beta-cristobalite SiO₂ (No. 122), (110) slab, 7.1 Å thick film | RPBE+D3 (remark: doubtful: it includes the strain energy of another functional's geometry) | surface energy: 1.87 J/m²; vs lab value: SiO2 (phase not stated): mean surface energy = 0.287 J/m² (surface free energy in vacuo)
Re1 S1 Te1 (No. 216) | GGA-PBEsol | lattice constant a: 10.03 Å | density: 9.104 g/cm³ | mean distance to the nearest neighbour: 2.487 Å | shortest distance between two atoms: 2.334 Å; vs lab value: a = 10.044 Å (296 K, diffraction)
KHg2 (Imma), (110) surface, 10.8 Å film | DFT-LDA (remark: doubtful: it includes the strain energy of another functional's geometry) | surface energy: 0.43 J/m²
TiSnO4 (Cmmm), (010) surface, 6.7 Å film | GGA-PBE | ionization energy: 7.48 eV
Bi1 Sb5 Te6 (No. 156), Ge_Sb center (site 5 of 5), 6.67% Ge substitution | PBE+D3(BJ) (remark: doubtful: the moment doesn't fit the electron count, so bands are partly filled on this k-mesh) | net spin moment of the cell: 0.770 μB | largest spin moment on one atom: 0.056 μB
ordered InSe₀.₅S₀.₅, freestanding sheet | r2SCAN meta-GGA | electron affinity: 4.19 eV
pyrite-type MgF₂, (001) slab, 7.4 Å thick film | HSE06@PBE | electron affinity: 2.13 eV
Co (Fm-3m), (110) surface, 3.7 Å film | GGA-PBE (remark: doubtful: it includes the strain energy of another functional's geometry) | surface energy: 3.42 J/m²; vs lab value: Co (Fm-3m): mean surface energy = 2.282 J/m² (high temperature, near melting point)